Calculated properties

Task: estimate the a learned potential, quasi-harmonic to first order, on a structure that the potential relaxed and DFT didn't result for orthorhombic MgTi2O5 in Cmcm.
Answer: direction-averaged linear CTE at 300 K (MLIP) 6.6 ×10⁻⁶ K⁻¹, mean linear thermal expansion coefficient from 300 to 1000 K predicted by a machine-learning potential 8.2 ×10⁻⁶ K⁻¹, Grüneisen parameter γ at 300 K (MLIP) 1.29, constant-volume temperature derivative of pressure at 300 K from a machine-learned force field 3.43 MPa/K, MLIP-predicted coefficient of thermal expansion αa at 300 K 2.3 ×10⁻⁶ K⁻¹ and αb (300 K, MLIP) 7.3 ×10⁻⁶ K⁻¹
As measured, MgTi2O5 (Cmcm) has a linear thermal expansion coefficient of 10.2 10⁻⁶/K (pseudobrookite, 298 to 873 K, in situ neutron powder diffraction).

Q: What does r²SCAN give for the (11-21) facet of hexagonal TmPdZn in P-62m?
A: The surface formation energy is 1.2 J/m².

Q: What does perturbation theory (r²SCAN) give for monoclinic Cu2In2Te3S in C2?
A: The ε∞ used in AMSET is 11.3.

Task: estimate the r²SCAN+rVV10 result for FePd7 in I4/mmm.
Answer: mean atomic volume 14 Å³/atom

Task: estimate the r²SCAN, harmonic result for tetragonal Tm2TeO6 in P42/mnm.
Answer: frequency of the lowest-lying optic mode at the Brillouin-zone centre (r²SCAN, imaginary taken as negative) 63 cm⁻¹, r2SCAN frequency of the highest-lying Γ phonon before the LO-TO correction 769 cm⁻¹, lowest phonon frequency at cell-doubling wave vectors from r2SCAN (negative values denote imaginary modes) 19 cm⁻¹, max. imag. phonon freq. (r2SCAN, listed as negative, 0 if none) 0 cm⁻¹, maximum phonon frequency (r2SCAN) 769 cm⁻¹ and average phonon frequency ⟨ω⟩ calculated with r2SCAN 360 cm⁻¹

Task: estimate the r²SCAN result for tetragonal AgGe4Te5 in I4/mmm.
Answer: heat of formation 0.0 eV per atom

Q: What does rev-vdW-DF2 give for monoclinic ZrS3 in P21/m?
A: The mean atomic volume is 21 Å³/atom.

Q: What does r²SCAN give for the (001) facet of orthorhombic CsSbTeO6 in Imma?
A: The surface formation energy is 1.2 J/m².

Task: estimate the G0W0@r²SCAN result for orthorhombic ordered NiSn0.25Ge0.75 in Imm2.
Answer: hot-electron lifetime at 2 eV (G0W0) 9.9 fs, inelastic mean free path of electrons at 2 eV from one-shot GW 8.2 nm, inelastic mean free path of electrons at 5 eV from one-shot GW 1.87 nm, inelastic lifetime τ of 2 eV holes in the G0W0 approximation 5.8 fs and hole IMFP at 2 eV (G0W0) 0.6 nm

Q: What does r²SCAN give for cubic TiMo in Pm-3m?
A: The heat of formation is 0.0 eV per atom.

Task: estimate the strained cells' levels (r²SCAN, without spin-orbit coupling) result for Ag2Ga2Te3S in C2.
Answer: conduction-band deformation potential 6.2 eV

Task: estimate the r²SCAN result for the (10-14) surface of YSc(BO3)2 in R-3.
Answer: ionization potential 6.7 eV